DFT results

BLYP gives PtPdNi2SiGe3 in Pm an E_form of -0.24 eV atom⁻¹.

GGA-PBE gives PtTe2 in P-3m1 an E_form of -0.34 eV atom⁻¹. Experiment gives PtTe2 (P-3m1) a formation enthalpy of -81 kJ/mol, or -0.28 eV/atom (powder, 298.15 K, calorimetry).

AM05 gives Ca3Au3PSb2 in P-6 (remark: doubtful: it includes the strain energy of another functional's geometry) an E_form of -0.77 eV atom⁻¹.

SevenNet-0 (machine-learned potential) predicts that InAuSn8 in C222 (remark: doubtful: it relaxed to a cell whose proportions differ from the given one's by over 8%) has an E_form of -0.03 eV atom⁻¹.

SevenNet-l3i5+D3(BJ) (machine-learned potential) predicts that Mg4Si3GeN8 in P1 has an E_form of -1.18 eV atom⁻¹.

rSCAN gives NaSi2N3 in Cmc21 (remark: doubtful: it includes the strain energy of another functional's geometry) an E_form of -1.18 eV atom⁻¹.

GGA-PBE gives K₂ZnCdO₃ in P2₁ (remark: doubtful: it includes the strain energy of another functional's geometry) an E_form of -1.23 eV atom⁻¹.

r2SCAN+D3(BJ) gives 10H-PbI2 in P3m1 an E_form of -1.00 eV atom⁻¹. In the lab, PbI2 (P-3m1) shows a formation enthalpy of -175.48 kJ/mol (298 K).

LDA predicts that a sheet of WMoTe₄ in Cm (1 layer) (remark: doubtful: it includes the strain energy of another functional's geometry) has an E_form of -0.15 eV atom⁻¹.

vdW-DF-cx predicts that SrLaCuO₄ in I4mm (remark: doubtful: it includes the strain energy of another functional's geometry) has an E_form of -2.51 eV atom⁻¹.

r²SCAN predicts that Hg₅S₄Te in I4̄m2 has an E_form of -0.18 eV atom⁻¹.

PET-OMat-S (machine-learned potential) gives CsSnI₂Br perovskite in P4/mmm an E_form of -1.17 eV atom⁻¹.

PBE+D3(BJ) gives Al₄PSbAs₂ in Pm an E_form of -0.37 eV atom⁻¹.

SevenNet-0+D3(BJ) (machine-learned potential) gives magnesium tin nitride in P3m1 an E_form of -0.38 eV atom⁻¹.

GGA-PBEsol predicts that PbCdSSe in R3m (remark: doubtful: it includes the strain energy of another functional's geometry) has an E_form of -0.51 eV atom⁻¹.

GGA-PBEsol predicts that La2Zn6Sn2Ge in Amm2 has an E_form of -0.40 eV atom⁻¹.

PBEsol+D3(BJ) gives AuAlSe₂ in Pmn2₁ (remark: doubtful: it includes the strain energy of another functional's geometry) an E_form of -0.30 eV atom⁻¹.

RPBE gives AgCu₅Sn₂ in Amm2 (remark: doubtful: it includes the strain energy of another functional's geometry) an E_form of 0.13 eV atom⁻¹.

RPBE predicts that Mg₂AlInP₂O₁₀ in P2₁ (remark: doubtful: it includes the strain energy of another functional's geometry) has an E_form of -2.31 eV atom⁻¹.

rSCAN gives Ge₂BiSb₃Te₈ in Pm (remark: doubtful: it includes the strain energy of another functional's geometry) an E_form of -0.10 eV atom⁻¹.

r2SCAN+rVV10 gives Mg₂Cd₄SSe₅ in P3m1 an E_form of -0.98 eV atom⁻¹.

r²SCAN gives Zr₄NbN₅ in C2/m an E_form of -1.83 eV atom⁻¹.

GGA-PBEsol predicts that Si2CGe in R3m has an E_form of 0.39 eV atom⁻¹.

RPBE gives Ta₂VNbO₁₀ in Amm2 (remark: doubtful: it includes the strain energy of another functional's geometry) an E_form of -2.51 eV atom⁻¹.

PET-MAD-S 1.6 (machine-learned potential) gives a sheet of molybdenum ditelluride in P2₁/m (1 layer) (remark: doubtful: it includes the strain energy of another functional's geometry) an E_form of -0.27 eV atom⁻¹.

revPBE predicts that ZrSi₂N₄ in P2₁/m (remark: doubtful: it includes the strain energy of another functional's geometry) has an E_form of -1.07 eV atom⁻¹.

PBE+D3(BJ) gives BiSbSeTe2 in C2/m an E_form of -0.24 eV atom⁻¹.

r²SCAN gives W2SeTe3 in Pm (remark: doubtful: it includes the strain energy of another functional's geometry) an E_form of -0.23 eV atom⁻¹.

LDA predicts that W₃AlC₂ in P6₃/mmc has an E_form of 0.08 eV atom⁻¹.

MACE-MPA-0 (machine-learned potential) predicts that Mg₃Zn₂O₅ in C2/m has an E_form of -2.28 eV atom⁻¹.

PBE+D3(BJ) gives cubic double perovskite Cs₂InBiCl₆ (remark: doubtful: it includes the strain energy of another functional's geometry) an E_form of -1.54 eV atom⁻¹.

PET-OMat-S (machine-learned potential) predicts that Y₂Sc₅InN₈ in Cmmm has an E_form of -1.59 eV atom⁻¹.